Task: estimate the GGA-PBEsol result for palladium substituting for copper in CoCu (#194) (1 in 18).
Answer: lattice constant a 2.465 Å, lattice constant c 8.343 Å, mean distance from the doped site to its 12 nearest neighbours 2.526 Å and change in volume per atom 1.121 %

Q: What does PBE+D3(BJ) give for tellurium substituting for selenium (5-fold site) in Sb₄S₃Se₃ (#26) (1 in 12)?
A: The lattice constant a is 3.927 Å, the lattice constant b is 11.17 Å, the lattice constant c is 11.33 Å, the mean distance from the doped site to its 5 nearest neighbours is 3.084 Å and the change in volume per atom is 0.822 %.

Q: What does GGA-PBEsol give for F substituting for O in wurtzite ZnO (P63mc) (1 in 18)?
A: The lattice constant a is 3.246 Å, the lattice constant c is 5.251 Å, the mean distance from the doped site to its 4 nearest neighbours is 2.171 Å and the change in volume per atom is 1.695 %.

Task: estimate the GGA-PBEsol result for ZrTiN (#65).
Answer: lattice constant a 6.948 Å, lattice constant b 7.610 Å and lattice constant c 3.143 Å

Task: estimate the GGA-PBE result for SnSi3C2Ge2 (Pm).
Answer: lattice constant a 6.233 Å, lattice constant b 3.511 Å, lattice constant c 12.47 Å, density 4.602 g/cm³, mean distance to the nearest neighbour 2.084 Å and β of the conventional cell 100.2 °

Task: estimate the GGA-PBE result for CsCl-type YZn.
Answer: lattice constant a 3.572 Å, density 5.622 g/cm³, mean distance to the nearest neighbour 3.093 Å and mean distance from Zn to its 8 nearest neighbours 3.093 Å
In the lab, YZn (Pm-3m) shows a = 3.577 Å (CsCl type, 298 K).

Task: estimate the GGA-PBE result for phosphorus substituting for carbon (site 1 of 4) in GeSi₄C₄Sn (#156) (1 in 12).
Answer: lattice constant a 3.368 Å, lattice constant c 14.19 Å, mean distance from the doped site to its 4 nearest neighbours 2.265 Å and change in volume per atom 4.188 %

Q: What does GGA-PBEsol give for ilmenite-type zinc metastannate (#148)?
A: The lattice constant a is 5.315 Å and the lattice constant c is 14.04 Å.
In the lab, ZnSnO3 (R-3) shows a = 5.284, c = 14.091 Å (ilmenite, powder X-ray diffraction).

Q: What does GGA-PBEsol give for Na substituting for K in KNi2Se2 (I4/mmm) (1 in 5)?
A: The lattice constant a is 3.857 Å, the lattice constant c is 12.66 Å, the mean distance from the doped site to its 20 nearest neighbours is 3.566 Å and the change in volume per atom is -1.520 %.

Q: What does GGA-PBEsol give for titanium substituting for niobium (site 2 of 2) in Nb₃Sb (#131) (under -1.6% of biaxial strain in the (001) plane, 16.7% Ti)?
A: The lattice constant a is 5.151 Å, the lattice constant c is 5.269 Å, the mean distance from the doped site to its 14 nearest neighbours is 3.009 Å and the change in volume per atom is -0.500 %.

Q: What does GGA-PBE give for Ti₃Co₂NiSi₃ (#38)?
A: The lattice constant a is 3.703 Å, the lattice constant b is 10.44 Å and the lattice constant c is 6.076 Å.

Task: estimate the GGA-PBE result for nitrogen substituting for oxygen (next to 3 Cd and 1 Zn) in CdZnO₂ (#160) (1 in 14).
Answer: lattice constant a 3.420 Å, lattice constant c 17.31 Å, mean distance from the doped site to its 4 nearest neighbours 2.120 Å and change in volume per atom 0.045 %

Q: What does GGA-PBEsol give for fluorine substituting for oxygen (next to 4 Y) in lanthanum yttrium oxide (#164) (16.7% F)?
A: The lattice constant a is 3.750 Å, the lattice constant c is 12.12 Å, the mean distance from the doped site to its 4 nearest neighbours is 2.305 Å and the change in volume per atom is 0.986 %.

Q: What does GGA-PBEsol give for yttrium substituting for lanthanum in LiLaSb₂ (#129) (1 in 8)?
A: The lattice constant a is 4.323 Å, the lattice constant c is 10.87 Å, the mean distance from the doped site to its 12 nearest neighbours is 3.366 Å and the change in volume per atom is -1.048 %.

Q: What does GGA-PBEsol give for germanium at a substitutional site in rhombohedral antimony (#166) (1 in 32)?
A: The lattice constant a is 4.289 Å, the lattice constant c is 11.10 Å, the mean distance from the doped site to its 6 nearest neighbours is 2.999 Å and the change in volume per atom is -0.993 %.

Q: What does GGA-PBE give for TaWCO (#156)?
A: The lattice constant a is 3.031 Å, the lattice constant c is 6.477 Å, the density is 12.66 g/cm³, the mean distance to the nearest neighbour is 2.049 Å and the shortest distance between two atoms is 2.030 Å.

Q: What does GGA-PBEsol give for InGaAlP₃ (#44)?
A: The lattice constant a is 3.946 Å, the lattice constant b is 3.954 Å, the lattice constant c is 16.82 Å, the density is 3.852 g/cm³, the mean distance to the nearest neighbour is 2.397 Å and the shortest distance between two atoms is 2.372 Å.

Task: estimate the GGA-PBE result for a (112̄0) thin film of InGaNAs (about 8 Å thick (on the ordered crystal's own axes)).
Answer: lattice constant a 6.271 Å, lattice constant b 6.594 Å, mean distance to the nearest neighbour 2.097 Å and height between the outermost atoms 6.845 Å

Q: What does GGA-PBE give for germanium substituting for arsenic (3-fold site) in ReFeAs (#189) (1 in 9)?
A: The lattice constant a is 5.921 Å, the lattice constant c is 3.906 Å, the mean distance from the doped site to its 3 nearest neighbours is 2.286 Å and the change in volume per atom is -0.070 %.

Task: estimate the GGA-PBEsol result for Ge substituting for Ga (site 4 of 4) in InGa2N3 (P3m1) (8.33% Ge).
Answer: lattice constant a 3.288 Å, lattice constant c 16.31 Å, mean distance from the doped site to its 4 nearest neighbours 1.914 Å and change in volume per atom 0.205 %

Task: estimate the GGA-PBEsol result for phosphorus substituting for nitrogen (next to 3 Mo and 3 W) in WMo₃N₄ (#187) (1 in 16).
Answer: lattice constant a 2.868 Å, lattice constant c 11.44 Å, mean distance from the doped site to its 6 nearest neighbours 2.305 Å and change in volume per atom 2.985 %

Q: What does PBE+D3(BJ) give for 2H-tin disulfide?
A: The lattice constant a is 3.669 Å, the lattice constant c is 5.789 Å, the density is 4.500 g/cm³, the mean distance to the nearest neighbour is 2.583 Å and the mean spacing of the layers is 5.789 Å.
In experiments on it, a = 3.646, c = 5.88 Å (CdI2 type) and the density is 4.5 g/cm³ (berndtite, synthetic).

Task: estimate the GGA-PBEsol result for phosphorus substituting for selenium in Cd₂SSe (#156) (1 in 9).
Answer: lattice constant a 4.191 Å, lattice constant c 6.909 Å, mean distance from the doped site to its 4 nearest neighbours 2.485 Å and change in volume per atom -0.780 %

Task: estimate the r²SCAN result for copper diphosphide (#14).
Answer: lattice constant a 5.768 Å, lattice constant b 4.794 Å and lattice constant c 7.506 Å
Measurements on CuP2 (P21/c) find a = 5.8, b = 4.806, c = 7.526 Å (X-ray diffraction, on the paper's own axes).

Q: What does GGA-PBE give for Zn₂SnGeO₆ (#146)?
A: The lattice constant a is 5.207 Å and the lattice constant c is 13.75 Å.

Task: estimate the GGA-PBEsol result for Sb substituting for Ge in GeSi2N4 (P21/m) (1 in 4).
Answer: lattice constant a 7.955 Å, lattice constant b 2.990 Å, lattice constant c 7.917 Å and mean distance from the doped site to its 4 nearest neighbours 2.023 Å

Task: estimate the GGA-PBEsol result for In4P2AsSb (Pm).
Answer: lattice constant a 7.461 Å, lattice constant b 4.304 Å and lattice constant c 7.478 Å

Task: estimate the GGA-PBE result for indium substituting for tin in CaLa₂SnO₆ (#148) (1 in 4).
Answer: lattice constant a 6.025 Å, lattice constant c 14.49 Å, mean distance from the doped site to its 6 nearest neighbours 2.183 Å and change in volume per atom 1.175 %

Task: estimate the GGA-PBE result for bromine substituting for selenium in famatinite-type Cu₃SbSe₄ (1 in 16).
Answer: lattice constant a 5.727 Å, lattice constant c 11.51 Å, mean distance from the doped site to its 4 nearest neighbours 2.716 Å and change in volume per atom 0.797 %

Task: estimate the GGA-PBEsol result for Hf substituting for Zr in ZrTiO4 (P2/c) (1 in 6).
Answer: lattice constant a 5.471 Å, lattice constant b 5.487 Å, lattice constant c 5.753 Å, mean distance from the doped site to its 6 nearest neighbours 2.065 Å and change in volume per atom -0.163 %

Task: estimate the LDA result for phosphorus substituting for germanium in GeSi₃ (#12) (25% P).
Answer: lattice constant a 12.66 Å, lattice constant b 3.846 Å, lattice constant c 6.650 Å, mean distance from the doped site to its 4 nearest neighbours 2.349 Å and change in volume per atom -1.993 %

Q: What does PBE+D3(BJ) give for As2Sb2Se3Te3 (Cm)?
A: The lattice constant a is 14.21 Å, the lattice constant b is 3.989 Å, the lattice constant c is 9.533 Å, the density is 6.266 g/cm³, the mean distance to the nearest neighbour is 2.672 Å and the β of the conventional cell is 96.26 °.